How well do first-principles methods describe delafossite CuRhO2 (R-3m)?

Lattice constant c: expt.: 17.09 Å; 17.165 Å (CsCl2I type) | calculated: DFT-r2SCAN 17.07 Å; DFT-PBEsol 16.95 Å; DFT-PBE 17.15 Å
Band gap: expt.: 1.9 eV (3-layer polytype, powder, absorption edge in diffuse reflectance) | calculated: DFT-r2SCAN 0.99 eV; DFT-PBEsol 0.64 eV; LDA (VWN) 0.62 eV; PBE+rVV10L 0.66 eV; r2SCAN+rVV10 0.99 eV; DFT-HSE06 2.25 eV; GW (G0W0@PBE) 1.41 eV; AM05 0.63 eV; DFT-PBE 0.65 eV; SCAN 1.17 eV; DFT (LDA) 0.66 eV; HSEsol 2.16 eV; r2SCAN+U 1.15 eV; GLLB-SC 1.67 eV
Lattice constant a: expt.: 3.082 Å (powder X-ray diffraction at room temperature); 3.075 Å (CsCl2I type); 3.08 Å | calculated: DFT-PBE 3.122 Å; DFT-PBEsol 3.071 Å; DFT-r2SCAN 3.089 Å
Volume: expt.: 11.71 Å³/atom (diffraction) | calculated: MACE-MPA-0 (machine-learned potential) 12.26 Å³/atom; DFT-PBE 12.07 Å³/atom; DFT-HSE06 11.65 Å³/atom; DFT-r2SCAN 11.7 Å³/atom; vdW-DF-cx 11.63 Å³/atom; MACE-MPA-0+D3(BJ) (machine-learned potential) 11.89 Å³/atom; PET-MAD-S 1.6 (machine-learned potential) 11.7 Å³/atom; SevenNet-l3i5 (machine-learned potential) 12.16 Å³/atom; r2SCAN+rVV10 11.58 Å³/atom; PET-OMat-S (machine-learned potential) 11.99 Å³/atom; PET-OMAD-S (machine-learned potential) 11.51 Å³/atom; DFT-PBEsol 11.54 Å³/atom; r2SCANh 11.61 Å³/atom; PW91 12.07 Å³/atom